{"formula": "TiFe4In", "sg": "F-43m", "xc": "DFT-r2SCAN", "remark": "metallic, and in good metals electrons carry most of the heat", "bulk modulus divided by modulus of rigidity": 1.52, "speed of sound (longitudinal) [km s⁻¹]": 5.48, "transverse speed of sound [km s⁻¹]": 3.24, "average sound velocity [km s⁻¹]": 3.59, "Debye temperature (ΘD) [K]": 446, "glass limit of κ_lat [W/m-K]": 1.2}
{"formula": "half-Heusler ScPtSb", "xc": "DFT-r2SCAN", "bulk modulus divided by modulus of rigidity": 2.06, "speed of sound (longitudinal) [km s⁻¹]": 4.67, "transverse speed of sound [km s⁻¹]": 2.54, "average sound velocity [km s⁻¹]": 2.83, "Debye temperature (ΘD) [K]": 304, "glass limit of κ_lat [W/m-K]": 0.70}
{"formula": "Hf2Ni3CuGa2", "sg": "P3m1", "xc": "DFT-r2SCAN", "remark": "metallic, and in good metals electrons carry most of the heat", "bulk modulus divided by modulus of rigidity": 1.97, "speed of sound (longitudinal) [km s⁻¹]": 5.12, "transverse speed of sound [km s⁻¹]": 2.82, "average sound velocity [km s⁻¹]": 3.14, "Debye temperature (ΘD) [K]": 385, "glass limit of κ_lat [W/m-K]": 1.0}
{"formula": "ScPd6In5", "sg": "Cmmm", "xc": "DFT-r2SCAN", "remark": "metallic, and in good metals electrons carry most of the heat", "bulk modulus divided by modulus of rigidity": 3.55, "speed of sound (longitudinal) [km s⁻¹]": 4.28, "transverse speed of sound [km s⁻¹]": 1.94, "average sound velocity [km s⁻¹]": 2.18, "Debye temperature (ΘD) [K]": 251, "glass limit of κ_lat [W/m-K]": 0.67}
{"formula": "In4Se3", "sg": "Pnnm", "experimental value": "longitudinal speed of sound = 3.15 km/s (polycrystal, ultrasonic measurement), transverse speed of sound = 1.81 km/s (polycrystal, ultrasonic measurement), mean speed of sound = 2.01 km/s (ultrasonic pulse-echo), Debye temperature = 198 K (from elastic constants, ultrasonic pulse-echo)", "xc": "r2SCAN+rVV10", "bulk modulus divided by modulus of rigidity": 1.85, "speed of sound (longitudinal) [km s⁻¹]": 3.13, "transverse speed of sound [km s⁻¹]": 1.75, "average sound velocity [km s⁻¹]": 1.95, "Debye temperature (ΘD) [K]": 192, "glass limit of κ_lat [W/m-K]": 0.40}
{"formula": "TiFeIrAl", "sg": "F-43m", "xc": "DFT-r2SCAN", "bulk modulus divided by modulus of rigidity": 1.59, "speed of sound (longitudinal) [km s⁻¹]": 6.44, "transverse speed of sound [km s⁻¹]": 3.77, "average sound velocity [km s⁻¹]": 4.18, "Debye temperature (ΘD) [K]": 527, "glass limit of κ_lat [W/m-K]": 1.4}
{"formula": "C2H5N3NaO4PS", "sg": "P-1", "xc": "r2SCAN+rVV10", "bulk modulus divided by modulus of rigidity": 2.91, "speed of sound (longitudinal) [km s⁻¹]": 4.28, "transverse speed of sound [km s⁻¹]": 2.08, "average sound velocity [km s⁻¹]": 2.33, "Debye temperature (ΘD) [K]": 312, "glass limit of κ_lat [W/m-K]": 0.94}
{"formula": "Nb4Mn3Fe", "sg": "Pmmm", "xc": "DFT-r2SCAN", "remark": "metallic, and in good metals electrons carry most of the heat", "bulk modulus divided by modulus of rigidity": 2.45, "speed of sound (longitudinal) [km s⁻¹]": 6.27, "transverse speed of sound [km s⁻¹]": 3.22, "average sound velocity [km s⁻¹]": 3.61, "Debye temperature (ΘD) [K]": 443, "glass limit of κ_lat [W/m-K]": 1.2}